C15 CaAl2 (Fd-3m, no. 227)
functional: phonons alone in r2SCAN, at 300 K
mean free path of conduction electrons at 300 K with the r2SCAN meta-GGA: 12.0 nm

tetragonal Sc2Ni2Sn intermetallic (P4/mbm, no. 127)
functional: PBEsol, quasi-harmonic to first order
PBEsol coefficient of linear thermal expansion (CLTE) at 300 K, averaged over the three axes: 12.9 ×10⁻⁶ K⁻¹
PBEsol mean coefficient of linear thermal expansion (CLTE) between 300 and 1000 K: 13.5 ×10⁻⁶ K⁻¹
average Grüneisen parameter at 300 K (PBEsol): 1.78
PBEsol thermal pressure coefficient at 300 K: 4.32 MPa/K

monoclinic Tl2MoO2F4 (Cm, no. 8)
functional: DFT-r2SCAN
volume: 16.7 Å3/atom

hexagonal La2O2S (P-3m1, no. 164)
functional: DFT-r2SCAN
volume: 19.9 Å3/atom
measured: volume = 19.70 Å³/atom (diffraction)

tetragonal CrSBr (P42/mmc, no. 131)
functional: r2SCAN, averaged at 300 K
avg. mh*: 0.89 mₑ

cotunnite HfO2 (Pnma, no. 62)
functional: DFT-r2SCAN
high-frequency relative permittivity: 5.32
frequency of the softest optical mode at the Brillouin-zone center: 83 1/cm
highest phonon frequency at Γ with the non-analytical term correction: 706 1/cm
mean polar phonon frequency: 210 1/cm
measured: HfO2 (phase not stated): electronic permittivity = 4 (from refractive index squared)

YbGaAl (P-3m1)
functional: DFT-r2SCAN
mass per unit volume: 7.25 g cm⁻³
signed distance to the hull of all other phases (positive above): 28 meV per atom
cohesion energy: 3.37 eV atom⁻¹
electronic DOS g(EF): 0.50 per eV per atom

tetragonal Cs2AgHgBr6 (cesium silver mercury bromide) (I4/mmm, no. 139)
functional: r2SCAN+rVV10
magnetic moment: 0.00 μ_B/atom

rhombohedral Li2Ti2CO2 (R-3m, no. 166)
functional: r2SCAN+rVV10
mass per unit volume: 4.07 g cm⁻³
signed distance to the hull of all other phases (positive above): 25 meV per atom
cohesion energy: 5.78 eV atom⁻¹
electronic DOS g(EF): 0.28 per eV per atom

monoclinic BaCuSbSe3 (Cc, no. 9)
functional: a calculation of effective masses (r2SCAN on HSE06's structure, without spin-orbit coupling)
avg. mh*: 0.39 mₑ
electron effective mass for density of states calculations: 1.37 mₑ
electron effective mass in the lightest direction: 0.11 mₑ
electron effective mass in the heaviest direction: 4.16 mₑ
CB to CB+1 separation ΔE at the CBM k-point: 0.25 eV
density of states effective mass of holes mdh: 0.66 mₑ

triclinic Lu2Zr3O9 (lutetium zirconium oxide) (P-1, no. 2)
functional: DFT-r2SCAN
static dielectric constant κ: 20.7

Y2Tl3O2 (P4/nmm)
functional: r2SCAN+rVV10
volume: 21.2 Å3/atom

CuAu-type In0.5Ga0.5P
functional: DFT-HSE06
theoretical band gap Eg: 1.82 eV
measured: In0.5Ga0.5P (alloy, F-43m): band gap = 1.98 eV

monoclinic K3(NO2)2I (C2/m, no. 12)
functional: PBE0
Eg^PBE0: 4.63 eV

orthorhombic BrCl (Cmcm, no. 63)
functional: r2SCAN+D4
magnetic moment: 0.00 μ_B/atom

monoclinic Li3Be2I7 (lithium beryllium iodide) (C2/m, no. 12)
functional: r2SCAN+rVV10
theoretical smallest valence-to-conduction band separation at the same k-point: 4.19 eV

monoclinic Zn14As2S17 (Cm, no. 8)
functional: r2SCAN+rVV10
formation energy from the elements: -0.81 eV atom⁻¹

orthorhombic Na6MgCH4I8 (Pmm2, no. 25)
functional: DFT-r2SCAN
volume: 28.9 Å3/atom

tetragonal Ba3Ni4P4H2 (P4mm, no. 99)
functional: DFT-r2SCAN
RMS Fermi velocity vF,rms: 4.48 10⁵ m/s
ωp,mid/ωp,min: 15.7

monoclinic ordered Cs0.5Na0.5SbS2 (P2/c, no. 13)
functional: r2SCAN+rVV10
incompressibility: 21 GPa

rhombohedral Ir2S3 (iridium sulfide) (R-3c, no. 167)
functional: DFT-r2SCAN
theoretical band gap Eg: 1.35 eV

monoclinic K2TiSe2S (C2/c, no. 15)
functional: r2SCAN+rVV10
volume: 28.4 Å3/atom

RhAlSi (Pnma)
functional: DFT-r2SCAN
solar absorptance αs (flat surface): 51 %
−ε′/ε″ (633 nm): 0.00
reflectance at 633 nm: 41 %
visible light transmittance of a film 10 nm thick: 31 %
reflectance difference between polarizations at 633 nm: 11 points
mean imaginary relative permittivity ε″ due to interband transitions in the 800–2500 nm range: 25.1

tetragonal Mo5NiGe2 (molybdenum nickel germanide) (I4/mcm, no. 140)
functional: DFT-PBEsol
volume: 14.3 Å3/atom